| formula | symmetry | system | measured | functional | remark | result |
|---|---|---|---|---|---|---|
| VNi₃ | Fmmm | - | - | PET-OMat-S (machine-learned potential) | - | largest normal-mode wavenumber at the simulation cell's Brillouin-zone center 288.4 cm⁻¹ |
| SrMgO₂ | I4₁/amd | - | - | r²SCAN+D3(BJ) | - | largest normal-mode wavenumber at the simulation cell's Brillouin-zone center 496.7 cm⁻¹ |
| FrCdCl3 | P63/mmc | - | - | HSE06 hybrid DFT | doubtful: it includes the strain energy of another functional's geometry | formation energy from the elements -1.61 eV per atom |
| Sn2SeS3 | R-3m | - | - | mBEEF | - | enthalpy of mixing ΔH_mix from the Fd-3m end members SnS₂ and SnSe₂ 2.181 meV/atom |
| Ti₂Se₃ | R-3c | - | - | PET-OMat-S (machine-learned potential) | - | bulk modulus B 75 GPa |
| PdNiO₂ | R-3m | +1% (0001) biaxial strain | - | r2SCAN meta-GGA | - | calculated band gap 0.00 eV |
| ZnTe | F-43m | [111] axis strained uniaxially by +1.6% | unstrained ZnTe (F-43m): band gap = 2.26 eV (bulk) | HSE06 hybrid DFT | - | calculated Eg (direct) 2.148 eV |
| ZrS2 | R-3m | at 2 GPa | ZrS2 (1T trigonal (phase I), P-3m1) at ambient pressure: highest zone-centre phonon = 332.7 cm⁻¹ (powder, Raman scattering) | HSE06+D3(BJ) | without LO-TO splitting | highest phonon wavenumber at q = 0 (without LO–TO splitting) 351 cm⁻¹ |
| Ca2ScO3 | Immm | - | - | r2SCAN meta-GGA | - | mean atomic volume 12.6 Å^3/atom |
| InCuSn | F-43m | - | - | r2SCAN meta-GGA | - | D(E) averaged from about 0.2 eV below to about 0.2 eV above EF 0.344 states/eV per atom; mean Fermi velocity ⟨vF⟩ 11.64 10⁵ m/s; polarization-averaged intraband plasma energy 7.646 eV; direction-averaged resistivity scaling figure of merit (ρ0λ) 10.33 10⁻¹⁶ Ω m² |
| Ag₃In₂I₅ | C2/m | - | - | r2SCAN meta-GGA | - | formation energy from the elements -0.48 eV per atom |
| VHfWC₃ | P-3m1 | - | - | TM | doubtful: it includes the strain energy of another functional's geometry | formation energy from the elements -0.49 eV per atom |